Simulation summary

BST 50/50 in P4/mmm, No. 123 | GGA-PBE | calculated smallest direct gap 2.090 eV [experimental value: BaSrTi2O6 (alloy, Pm-3m): smallest direct gap 3.96 eV (film, optical transmittance)]
Au7Ag3Sn2Bi3 in P3m1, at 6 GPa | GGA-PBE | volume 22.2 Å³ per atom
CdMnSeTe in R3m, No. 160, ISPIN = 1 | GGA-PBE | volume 25.3 Å³ per atom
Mn4O3S3 in R32, No. 155 | GGA-PBE | lattice constant a 5.496 Å | lattice constant c 15.15 Å | density 4.574 g/cm³ | mean distance to the nearest neighbour 2.107 Å | shortest distance from Mn to its first shell of neighbours 2.027 Å | longest distance from Mn to its first shell of neighbours 2.237 Å
TaNbC in P3m1, No. 156, (0001) in-plane biaxial strain of +1.5% | GGA-PBEsol | lattice constant a 3.149 Å | lattice constant c 4.895 Å | density 11.29 g/cm³ | mean distance to the nearest neighbour 2.192 Å | shortest distance from Ta to its first shell of neighbours 2.189 Å | longest distance from Ta to its first shell of neighbours 2.189 Å
Nb3CrN4 in Imm2, No. 44, -1.5% (010) biaxial strain, out-of-plane dimension fixed | CHGNet 0.3.0 (machine-learned potential) | energy relative to the unstrained cell 9.533 meV/atom | mean in-plane stress, positive in tension -9.541 GPa
Mg3ZnO4 in C2/m, No. 12, (001) in-plane biaxial strain of +0.5% | GGA-PBE | lowest optical phonon at the zone centre (negative if imaginary) 138.9 cm⁻¹
TiW2NbO8 in Pmmm, No. 47 | PET-OMat-S (machine-learned potential) (remark: doubtful: it relaxed to a cell whose proportions differ from the given one's by over 8%) | volume 12.0 Å³ per atom
Ru2RhNi in Pmmm, No. 47 | AM05 (remark: doubtful: it includes the strain energy of another functional's geometry) | formation energy 0.12 eV per atom
SnSi11 in C222, No. 21 | GGA-PBEsol | calculated band gap 0.00 eV
HfZrRuN3 in P-3m1, No. 164, using the HfZrNbN3 cell parameters | GGA-PBEsol | density of states within about 0.4 eV of the Fermi level 0.303 states/eV per atom
PdNiGe2 in P21/m | DFT-LDA | density of states within about 0.2 eV of the Fermi level 0.331 states/eV per atom